Computed values

## Fe$_{3}$Ir$_{13}$ [Amm2, orthorhombic]
PBEsol results
longitudinal sound velocity v$_{l}$ (polycrystalline): 5.396 km s⁻¹
transverse sound velocity v$_{t}$ of the polycrystalline aggregate: 3.186 km s⁻¹
elastic Debye temperature θ$_{D}$: 441.0 K

## LiNaTa2O6 [Amm2]
r2SCAN+rVV10 results
effective mass of electrons: 0.48 m₀

## AgIn$_{4}$ [I4$_{1}$/a, tetragonal]
BEEF-vdW results
electronic DOS in a window of about ±0.2 eV centered on the Fermi energy: 0.448 states/eV per atom

## C$_{4}$F$_{12}$O$_{5}$Sb$_{2}$ [C2/c, monoclinic]
r2SCAN+D4 results
theoretical energy band gap: 4.98 eV

## MgCuAgZn$_{6}$ [Cm, monoclinic], under biaxial strain of -0.75% in the (010) plane
r2SCAN results
volume per atom: 14.5 Å³/atom

## LiVC$_{2}$O$_{6}$ [R-3, rhombohedral]
r2SCAN results
largest single-site spin moment (m$_{max}$): 1.688 μ_B

## C$_{26}$H$_{26}$Cl$_{2}$N$_{2}$S$_{3}$ [P-1, triclinic]
rVV10 results
remark: without LO-TO splitting
ω$_{max}$(Γ): 3130 cm^-1

## C$_{7}$H$_{6}$FN$_{3}$O$_{4}$S$_{2}$ [P1, triclinic]
rVV10 results
remark: without LO-TO splitting
ω$_{max}$(Γ): 3359 cm^-1

## double perovskite LiLa$_{2}$TaO$_{6}$
MACE-MPA-0 (machine-learned potential) results
B$_{0}$: 97 GPa

## Na$_{5}$CuN$_{2}$ [I4/mmm, tetragonal], under an applied pressure of 2 GPa
PBEsol results
volume per atom: 21.6 Å³/atom

## Mg$_{2}$Co$_{2}$Ga [Immm, orthorhombic]
PBEsol results
electronic DOS in a window of about ±0.2 eV centered on the Fermi energy: 0.591 states/eV per atom
spin polarization P close to the Fermi level: -11.87 %
largest single-site spin moment (m$_{max}$): 0.625 μ_B

## W2TiS6 [P-6m2]
rVV10 results
remark: without LO-TO splitting
ω$_{max}$(Γ): 404 cm^-1

## rhombohedral perovskite lanthanum chromite, +3% equibiaxial strain in (10-10), other strain components zero
PBEsol results
theoretical lowest direct band-gap energy E$_{dir}$: 1.303 eV
measured: unstrained LaCrO3 (orthorhombic, Pnma): optical gap 3.4 eV (optical measurement)

## CaAl$_{2}$ZrO$_{6}$ [P4/mmm, tetragonal]
HSEsol results
theoretical energy band gap: 3.09 eV

## CsMnOsO6 [P-31m]
CHGNet 0.3.0 (machine-learned potential) results
volume per atom: 17.4 Å³/atom

## ilmenite cadmium metastannate [R-3, rhombohedral], under uniaxial strain of -2% in the [11-20] direction
PET-OMAD-S+D3(BJ) (machine-learned potential) results
energy difference ΔE with respect to the unstrained lattice: 2.493 meV/atom
σ$_{uniaxial}$ (tensile > 0): -3.047 GPa

## LaAu$_{2}$Li$_{2}$ [I4/mmm, tetragonal], under biaxial strain of +0.8% in the (001) plane
TM results
electronic DOS in a window of about ±0.2 eV centered on the Fermi energy: 0.470 states/eV per atom
energy difference ΔE with respect to the unstrained lattice: 0.528 meV/atom
average in-plane normal stress (+ tensile, − compressive): 0.684 GPa

## Al$_{4}$InGaP$_{4}$As$_{2}$ [Cm, monoclinic], under uniaxial strain of +4.5% in the [001] direction
GFN1-xTB (tight binding) results
energy difference ΔE with respect to the unstrained lattice: 11.37 meV/atom
σ$_{uniaxial}$ (tensile > 0): 3.693 GPa

## HfCoGe [Pnma], +0.5% uniaxial strain along [010]
PET-OMAD-S (machine-learned potential) results
energy difference ΔE with respect to the unstrained lattice: 0.136 meV/atom
σ$_{uniaxial}$ (tensile > 0): 0.630 GPa

## Ba2Pd6GaAs [R-3m]
r2SCAN results
electronic DOS in a window of about ±0.2 eV centered on the Fermi energy: 0.291 states/eV per atom
shear modulus (VRH average): 21.92 GPa
polycrystalline Young's modulus (Hill): 60.69 GPa
C$_{11}$: 133.3 GPa
C$_{12}$: 67.98 GPa
C$_{13}$: 69.18 GPa

## La2Rh3Al [R-3m]
PBEsol results
remark: without LO-TO splitting
ω$_{max}$(Γ): 343 cm^-1

## InAg$_{2}$Sn$_{4}$ [C2/m, monoclinic]
r2SCAN results
volume per atom: 25.2 Å³/atom

## SrTlO6I [P312], -3% uniaxial strain along [1-100]
PBEsol results
volume per atom: 15.2 Å³/atom

## GeSiC$_{3}$ [Imm2, orthorhombic]
rMS-RPBEl results
electronic DOS in a window of about ±0.2 eV centered on the Fermi energy: 0.075 states/eV per atom

## CoCuP [F-43m, cubic]
HSE06 results
theoretical energy band gap: 0.00 eV

## RbCrTe2O8 [P-3]
LDA+U results
largest single-site spin moment (m$_{max}$): 2.799 μ_B

## Sn$_{4}$Se$_{3}$Te, freestanding sheet, cell parameters taken from Ge$_{4}$Se$_{3}$Te
HSE06 results
remark: doubtful: the cells may differ in a second way, such as a distortion that only some of them made, so their differences needn't come from the stated change
theoretical lowest direct band-gap energy E$_{dir}$: 0.670 eV
m$_{h}$* (harmonic average over directions): 0.097 m₀

## HfMo2Si3C6 [P3m1]
r2SCAN results
ΔE$_{f}$: 0.07 eV atom⁻¹

## Kr [Im-3m]
r2SCAN+D3(BJ) results
effective mass of electrons: 0.48 m₀
measured: Kr (solid, Fm-3m): electron mass 0.5 m_e (from Wannier series of methyl iodide impurity, impurity absorption spectra)

## BaCuSeF [P4/nmm, tetragonal], cell parameters taken from SrCuSeF
GW (G0W0 from HSE06) results
theoretical lowest direct band-gap energy E$_{dir}$: 2.697 eV
measured: unstrained BaCuSeF (P4/nmm): band gap 3.0 eV (optical measurement)

## MnRu$_{2}$As [P4/mmm, tetragonal], 120° spin spiral
HSE06 results
remark: doubtful
relative total energy (ferromagnetic start = 0): 35.88 meV per Mn atom

## LaFeCuAl$_{5}$ [Imm2, orthorhombic], under +6.75% shear between [001] and [010]
HSE06 results
theoretical energy band gap: 0.00 eV